Calculated properties

Crystal & Symmetry & Case & Method & Remark & Result & measured \\
\hline
Fe$_{2}$MnNi$_{9}$ & P-3m1 & +3% biaxial strain in the (0001) plane & PBEsol & - & atomic volume 11 A^3/atom & - \\
Cs$_{2}$O$_{4}$SiSr & P-3m1 & - & PBEsol & - & average DOS within approximately ±0.2 eV of the Fermi level 0.483 states/eV per atom & - \\
GeNiRuSi & P2$_{1}$ & - & PBE & - & atomic volume 13 A^3/atom & - \\
CdPbTe$_{2}$ & P3m1 & - & HSE06 & - & calculated direct band gap 2.051 eV & - \\
InGa4AlN6 & Cm & -1% uniaxial strain along [100] & LDA & - & atomic volume 12 A^3/atom & - \\
Fe2S3 & R-3c & - & PBE & - & lattice parameter a 5.835 Å; lattice constant c 14.00 Å; mass density 5.017 g/cm3; ⟨d$_{NN}$⟩ 2.251 Å; d$_{min}$(Fe–first shell) 2.251 Å; longest center-to-vertex distance in the Fe coordination polyhedron 2.257 Å & Fe2S3 (phase not stated): density 4.3 g/cm³ (given as specific gravity) \\
Sr2ZrTiO6 & P4/mmm & at 5 GPa & CHGNet 0.3.0 (machine-learned potential) & without LO-TO splitting & highest Γ-point phonon frequency 848 1/cm & - \\
O$_{8}$PbRu$_{3}$ & C2/m & -3% uniaxial strain along [001] & PBEsol & - & atomic volume 11 A^3/atom & - \\
CuLaOS & P4/nmm & +1.5% uniaxial strain along [110] & PBEsol & - & static relative permittivity 21 & - \\
Hf$_{2}$N$_{5}$Nb$_{2}$Zr & Immm & +1.5% biaxial strain in the (001) plane & PET-OMAD-S (machine-learned potential) & - & E$_{strain}$ 6.860 meV per atom; avg. in-plane stress (+ = tension) 6.483 GPa & - \\
Br$_{2}$Hg & P4$_{2}$/nmc & - & GW (G₀W₀@PBE) & - & calculated band gap 2.4 eV & Br2Hg (Cmc21): band gap 3.3 eV \\
Hg$_{3}$Se$_{4}$Zn & P-43m & - & r2SCAN & - & formation energy per atom -0.4 eV/atom & - \\
CaPbZr2O6 & Amm2 & - & PBEsol & - & lowest Γ-point phonon frequency excluding acoustic modes (imaginary reported as negative) 41.92 1/cm; direction-averaged optical dielectric constant 5.380; isotropically averaged refractive index n(λ → ∞) 2.320 & - \\
GaO$_{4}$P & I-4 & - & PBE+D3(BJ)-ATM & - & formation energy per atom -2.1 eV/atom & GaO4P (trigonal, P3121): formation enthalpy -1413 kJ/mol \\
O$_{8}$SiSn$_{3}$ & R-3 & +0.5% biaxial strain in the (0001) plane & PBEsol & - & lattice parameter a 6.942 Å; lattice constant c 8.795 Å; mass density 6.951 g/cm3; ⟨d$_{NN}$⟩ 1.912 Å; d$_{min}$(Si–first shell) 1.839 Å; longest center-to-vertex distance in the Si coordination polyhedron 1.839 Å & - \\
AsGa$_{2}$In$_{4}$P$_{5}$ & Pm & +2% biaxial strain in the (100) plane & PBE & - & longest center-to-vertex distance in the In coordination polyhedron 2.697 Å; ε$_{⊥}$ (normal to the (100) plane) -1.996 % & - \\
HfCl4 & P2/c & +1% uniaxial strain along [001], other dimensions held & LDA & doubtful: the differences between the cells may be largely numerical noise or rounding & average electron effective mass 2.67 m_e & - \\
L10 PdPt & - & -0.75% biaxial strain in the (001) plane & EAM (force field) & - & atomic volume 15 A^3/atom & - \\
GeSi2N4 & Pm & - & PBE & - & atomic volume 11 A^3/atom & - \\
CaO$_{6}$PbTiZr & F-43m & - & PBEsol & - & formation energy per atom -2.8 eV/atom & - \\
FeO$_{6}$SbTi & P4$_{2}$nm & - & PBE+U & - & lattice parameter a 4.690 Å; lattice constant c 9.199 Å & - \\
Cd3SSeTe & P3m1 & - & Stillinger-Weber (force field) & - & second-order elastic constant C$_{44}$ 26.49 GPa; Poisson's ratio (Voigt–Reuss–Hill average) 0.268; longitudinal acoustic velocity (polycrystalline average) 3.948 km/s; transverse wave speed c$_{T}$ in a polycrystalline solid 2.223 km/s; Debye temperature from elastic constants 240.7 K & - \\
K2NiF4-type Ba$_{2}$O$_{4}$Sn & - & +3% biaxial strain in the (001) plane, other dimensions held & PBEsol & - & ⟨d$_{NN}$⟩ 2.258 Å; d$_{min}$(O–first shell) 2.062 Å; longest center-to-vertex distance in the O coordination polyhedron 2.144 Å & - \\
Cs$_{2}$I$_{6}$TiW & P-3m1 & - & r2SCAN & - & average DOS within approximately ±0.2 eV of the Fermi level 0.420 states/eV per atom & - \\